Task: estimate the DFT-HSE06 result for ErCsGeTe3 (space group P2_1/m, #11) (remark: 4f levels left out).
Answer: calculated bandgap energy 1.2 eV

Q: What does DFT-HSE06 give for SnZrTe4 (space group Cmc2_1, #36)?
A: The calculated bandgap energy is 0.6 eV.

Q: What does r2SCAN+U give for NpTl3Br6 (space group P2_1/c, #14)?
A: The calculated bandgap energy is 2.7 eV.

Task: estimate the DFT-HSE06 result for AmPaRa2O6 (space group Fm-3m, #225).
Answer: calculated bandgap energy 3.1 eV

Q: What does DFT-r2SCAN give for CdGaBO4 (space group I-4)?
A: The calculated bandgap energy is 3.1 eV.

Task: estimate the DFT-HSE06 result for PbSe2 (space group C2/m, #12).
Answer: calculated bandgap energy 1.0 eV

Q: What does DFT-HSE06 give for TaF5 (space group Pnma)?
A: The calculated bandgap energy is 8.1 eV.

Q: What does DFT-HSE06 give for K2LiPdF6 (space group I4/mmm)?
A: The calculated bandgap energy is 2.7 eV.

Q: What does DFT-HSE06 give for Sr4Sb2O9 (space group P2_1/c, #14)?
A: The calculated bandgap energy is 3.8 eV.

Task: estimate the DFT-HSE06 result for C19H11N3 (space group P-1, #2).
Answer: calculated bandgap energy 2.5 eV

Q: What does DFT-HSE06 give for NaAg2HF4 (space group Fmm2, #42)?
A: The calculated bandgap energy is 2.6 eV.

Task: estimate the DFT-r2SCAN result for Au3CuLa2Ge4 (space group P-4m2, #115).
Answer: calculated bandgap energy 0.0 eV

Q: What does GW (G0W0@r2SCAN) give for MgSiP2 (space group Pna21)?
A: The calculated bandgap energy is 2.9 eV.
Measurements on MgSiP2 (chalcopyrite, I-42d) find a band gap of 2.34 eV (UV-vis-NIR transmittance).

Q: What does DFT-HSE06 give for GdRb3I4Br2 (space group C2, #5)?
A: The calculated bandgap energy is 4.5 eV.

Task: estimate the DFT-r2SCAN result for Ir3GaNa4S8 (space group R-3m, #166).
Answer: calculated bandgap energy 1.4 eV

Task: estimate the DFT-HSE06 result for BaLuCuSe3 (space group Cmcm).
Answer: calculated bandgap energy 1.7 eV

Q: What does DFT-r2SCAN give for Sn3Ni12Mn (space group P4/mmm, #123)?
A: The calculated bandgap energy is 0.0 eV.

Q: What does DFT-HSE06 give for Bi2Sr3 (space group R-3, #148)?
A: The calculated bandgap energy is 0.0 eV.

Task: estimate the DFT-HSE06 result for Ba2GaTe (space group Cmcm).
Answer: calculated bandgap energy 0.1 eV

Q: What does DFT-HSE06 give for EuAl3(BO3)4 (space group C2)?
A: The calculated bandgap energy is 2.9 eV.

Q: What does DFT-r2SCAN give for MnAu12Zn3 (space group P-6m2)?
A: The calculated bandgap energy is 0.0 eV.

Q: What does DFT-r2SCAN give for Zn4CoY (space group F-43m, #216)?
A: The calculated bandgap energy is 0.0 eV.

Task: estimate the DFT-r2SCAN result for Fe5Ni6Ir (space group Immm).
Answer: calculated bandgap energy 0.0 eV

Task: estimate the DFT-HSE06 result for C6H13NO4 (space group P2/c).
Answer: calculated bandgap energy 5.0 eV

Q: What does DFT-r2SCAN give for Ga3Pd6Mn (space group P2_1/m, #11)?
A: The calculated bandgap energy is 0.0 eV.

Q: What does DFT-r2SCAN give for CoZr4C2 (space group Cmcm, #63)?
A: The calculated bandgap energy is 0.0 eV.

Q: What does DFT-HSE06 give for Ag6Br5F (space group P3m1, #156)?
A: The calculated bandgap energy is 1.8 eV.

Q: What does DFT-HSE06 give for monoclinic NbInO4?
A: The calculated bandgap energy is 4.8 eV.

Q: What does DFT-r2SCAN give for Mo4Ta3Ti2 (space group P-3m1, #164)?
A: The calculated bandgap energy is 0.0 eV.

Q: What does DFT-HSE06 give for BiGaCrO6 (space group P42nm)?
A: The calculated bandgap energy is 2.3 eV.

Task: estimate the DFT-r2SCAN result for RhEu3 (space group Pnma, #62).
Answer: calculated bandgap energy 0.0 eV

Q: What does DFT-HSE06 give for CsGeBr2F (space group Cm, #8)?
A: The calculated bandgap energy is 2.6 eV.